In7Te10 [R32], +1.5% biaxial strain in the (0001) plane, other dimensions held by MACE-MPA-0 (machine-learned potential) → elastic strain energy 1.469 meV per atom, ⟨σ∥⟩ (tension positive) 0.387 GPa
vanadium iridium germanide (VIrGe) [P-42m] by PET-OMat-S (machine-learned potential) → incompressibility 180 GPa
scandium lead tantalum oxide (ScPb₂TaO₆) [P4/mcc] by r2SCAN → atomic volume 13.4 Å3/atom
Ba6MgCu [I4/mmm] by MS-B86bl → computed bandgap energy 0.00 eV
intermetallic YIr₂In [P6₃/mmc] by HSE06 → electronic density of states near the Fermi level (within about 0.2 eV) 0.567 states/eV per atom
YRh2GaSi [P4/nmm] by MVS → electronic density of states near the Fermi level (within about 0.2 eV) 0.598 states/eV per atom
Co5AgCu [I4mm] by PET-OMat-S (machine-learned potential) → atomic volume 12.0 Å3/atom
intermetallic Pd₂Al [P6₃/mmc], same cell size and shape as Pd₂Pb by PBEsol → electronic density of states near the Fermi level (within about 0.2 eV) 0.386 states/eV per atom, elastic constant C11 47.11 GPa, elastic constant C12 79.89 GPa, elastic constant C13 25.47 GPa, elastic constant C33 116.7 GPa, elastic constant C44 8.38 GPa
intermetallic Fe₄Co₃ [I4/mmm], pressurized to 12 GPa by PBEsol+DMFT → largest long-lived d-shell local moment in the paramagnetic state 2.095 Bohr magnetons, max. d-shell μ_inst 2.487 Bohr magnetons
intermetallic V₄Cr [R-3m], ε_[0001] = -1%, uniaxial by PBEsol → electronic density of states near the Fermi level (within about 0.2 eV) 1.424 states/eV per atom, elastic strain energy 0.601 meV per atom, uniaxial normal stress (compression negative) -1.216 GPa
YAg [Cmcm] by PBEsol → formation energy -0.32 eV per atom; vs experimental value: YAg (Pm-3m): formation enthalpy = -53.6 kJ/mol
intermetallic Al₃NiPt [P3m1] by rSCAN → formation energy -0.86 eV per atom
C₂₄H₂₀ClNO₂Se₂ [P-1] by HSE06+D3(BJ) → computed bandgap energy 1.51 eV
C₁₄H₃₀Cl₂N₄O₈ [P1], pressurized to 3 GPa by r2SCAN+D3(BJ) (remark: doubtful: the cell isn't fully relaxed) → frequency of the lowest Γ-point optical mode (negative values denote imaginary frequencies) 44.12 cm⁻¹
cesium thallium chloride (Cs₂TlCl₅) [I4mm], ε_[110] = -0.75%, uniaxial by PBEsol → atomic volume 35.5 Å3/atom; vs experimental value: unstrained Cs2TlCl5 (Pnma): volume = 32.49 Å³/atom (diffraction)
BaVAs2O8 [C2/m], at 10 GPa by PBEsol → atomic volume 12.3 Å3/atom; vs experimental value: BaVAs2O8 (P21/c) at ambient pressure: volume = 13.99 Å³/atom (diffraction)